Simulation summary

DFT-LDA gives Cu substituting for Ni (site 1 of 3) in CoNi7 in P-6m2 (1 in 21) (remark: doubtful: it includes the strain energy of another functional's geometry) a substitution energy E_sub of 0.08 eV. DFT-LDA predicts that trigonal In6N3PAs2(10-10) in #157 (5.8 Å film) has an E_vac − E_CBM of 4.87 eV. GGA-PBEsol gives a substitutional Zn impurity at the Al site (site 2 of 2) in rhombohedral Al2Ga4BP7 in #160 (1 in 6) (remark: doubtful: it relaxed to a cell whose proportions differ from the given one's by over 8%) a calculated largest energy gap near the Fermi level of 0.385 eV and a calculated energy separation between the highest filled and lowest empty states of 0.000 eV. r2SCAN+SOC gives PdCuZnAl in F-43m a calculated E_gap of 0.00 eV. HSE gives hexagonal Al3As2Sb in #186 a mean atomic volume of 25.0 A^3/atom. AM05 predicts that a neutral Ti vacancy in HfTiAsP in P63mc (32-atom cell) has a DOS within ~0.4 eV of E_F of 0.431 states/eV per atom. r²SCAN gives brookite titanium dioxide(010) (4.6 Å film) an E_vac − E_CBM of 4.67 eV. Measurements on TiO2 (rutile, P42/mnm) find an electron affinity of 4 eV (single crystal, vacuum-reduced n-type, derived using Au work function 4.9 eV, Au Schottky barrier height). HSE predicts that orthorhombic ordered PbS0.125Se0.875 in #47 has a calculated largest energy gap near the Fermi level of 0.887 eV and a calculated energy separation between the highest filled and lowest empty states of 0.887 eV. HSE gives a substitutional Al impurity at the In site (site 1 of 2) in monoclinic ordered In0.5Ga0.5N in #9 (1 in 12) (remark: doubtful: the cell isn't fully relaxed) a calculated largest energy gap near the Fermi level of 1.796 eV and a calculated energy separation between the highest filled and lowest empty states of 1.796 eV. Experimentally, In0.5Ga0.5N (alloy, wurtzite, P63mc) has a band gap of 1.75 eV (film, 295 K, optical absorption). HSE predicts that the (100) surface of Ba3Pt7Ga2 in C2/m (4.6 Å film) (remark: doubtful: it includes the strain energy of another functional's geometry) has a specific surface energy of 0.93 J/m². DFT-LDA gives Heusler SnCo2Ti(110) (8.5 Å film) (remark: doubtful: it includes the strain energy of another functional's geometry) a specific surface energy of 1.98 J/m². DFT-LDA predicts that a substitutional Sn impurity at the Nb site in L12 Rh3Nb (25% Sn) has a DOS within ~0.4 eV of E_F of 0.686 states/eV per atom. r²SCAN gives trigonal Mo2Ti(10-10) in #164 (7.6 Å film) a work function φ of 3.96 eV. GGA-PBEsol predicts that a neutral Mg-on-Ca antisite defect in orthorhombic RhMg2Ca in #62 (32-atom cell) has a DOS within ~0.4 eV of E_F of 0.477 states/eV per atom. r2SCAN+D3(BJ) gives a neutral S-site vacancy in rhombohedral Sc8CN3S3 in #166 (30-atom cell) a DOS within ~0.4 eV of E_F of 0.387 states/eV per atom. r2SCAN+D3(BJ)+SOC predicts that Hf substituting for Ta (site 1 of 2) in Ti2TaNbC2 in P3m1 (12.5% Hf) has a DOS within ~0.4 eV of E_F of 0.679 states/eV per atom.